DFT results

[HISS] intermetallic Ir5Rh4 (010) surface in Immm, 8.1 Å film: theoretical band-gap energy = 0.00 eV
[LDA] intermetallic VCuGa2 in P4/mmm, neutral vanadium antisite on the copper site, 32-atom cell: density of states within about 0.4 eV of the Fermi energy = 0.536 states/eV per atom
[TPSS] CsRbK2PdPtTe4 in P1 (remark: doubtful): m_e* = 0.52 m_e
[PBEsol] Cd2Zn4S5Te in P3: average volume per atom = 22.3 Å³/atom
[MACE-MPA-0 (machine-learned potential)] BaSnCuSe3 in P21/m: formation energy from the elements = -0.88 eV per atom
[LDA] TiAl3-type Pd3In in I4/mmm (remark: doubtful: the average over energy may be far from the value at the Fermi level itself, and can even change the other way): density of states within about 0.4 eV of the Fermi energy = 0.582 states/eV per atom
[vdW-DF2] La3Ag2Zn in P4/mmm (remark: doubtful: it includes the strain energy of another functional's geometry): formation energy from the elements = -0.36 eV per atom
[PBEsol] intermetallic AuAgIn4 in P4/mmm: density of states within about 0.2 eV of the Fermi energy = 0.353 states/eV per atom
[r²SCAN] PdPt2F9 in P321: density of states within about 0.4 eV of the Fermi energy = 0.413 states/eV per atom
[LDA] Ga3AlN3As in Pm: formation energy from the elements = -0.53 eV per atom
[LDA] CuAg3Sb4S8 in Pm: m_e* = 0.35 m_e
[r²SCAN] tin selenide (110) surface in I4/mmm, 12.1 Å film: theoretical lowest direct band-gap energy E_dir = 0.516 eV [measured: bulk SnSe (orthorhombic layered, Pnma): smallest direct gap = 1.06 eV (single crystal, 300 K, spectroscopic ellipsometry)]
[r²SCAN] intermetallic Y3PtZn2 in P-3m1, neutral V(Y) (8-fold site), 36-atom cell: density of states within about 0.4 eV of the Fermi energy = 0.585 states/eV per atom
[LDA] wolframite-type ScNbO4 in P2/c, (010) surface, 5.7 Å film: theoretical lowest direct band-gap energy E_dir = 3.832 eV [measured: ScNbO4 (P2/c): optical gap = 4.8 eV (from a fit with excitons, not a Tauc plot, at room temperature, by diffuse reflectance, on a powder)]
[r²SCAN] Zn2Sn2As2PSb in P1: mean nearest-neighbour (NN) distance of phosphorus for a coordination number of 4 = 2.455 Å
[PBEsol] intermetallic TiNb2Mo3 in P4/mmm, Ta(Nb), 1 in 8: substitutional energy = -0.10 eV
[PBEsol] SnGe2Te3 in Cm, neutral V(Te) (site 4 of 6), 36-atom cell, from the pure elements: E_form = 2.31 eV
[HSE06] intermetallic Ti4Nb4Zn (100) surface in I4/mmm, 9.4 Å film: density of states within about 0.2 eV of the Fermi energy = 0.826 states/eV per atom
[PET-MAD-S 1.6 (machine-learned potential)] Y2ScIn2 in P4/mbm, (100) surface, 11.7 Å film: surface energy γ = 1.42 J/m2
[WC] intermetallic Y2PdAuAl4 (010) surface in Amm2, 4.3 Å film (remark: doubtful: it includes the strain energy of another functional's geometry): surface energy γ = 1.62 J/m2
[r²SCAN] intermetallic Mn2Al3Cd9 in C2: net magnetization = 0.51 Bohr magnetons per atom
[N12] intermetallic Fe2Co3, (0001)-oriented film, about 8 Å thick ({111} on the underlying cubic axes), with Mn for the outermost Co: E_vac − E_F = 3.33 eV
[PBEsol] Sr4S3 (strontium sulfide) in R-3m, (10-11) surface, 3.6 Å film: theoretical band-gap energy = 0.00 eV
[LDA] GaAl6P4As3 in Imm2, neutral Ga(P) (site 2 of 2), 28-atom cell, from the pure elements (remark: doubtful: it includes the strain energy of another functional's geometry): E_form = 3.34 eV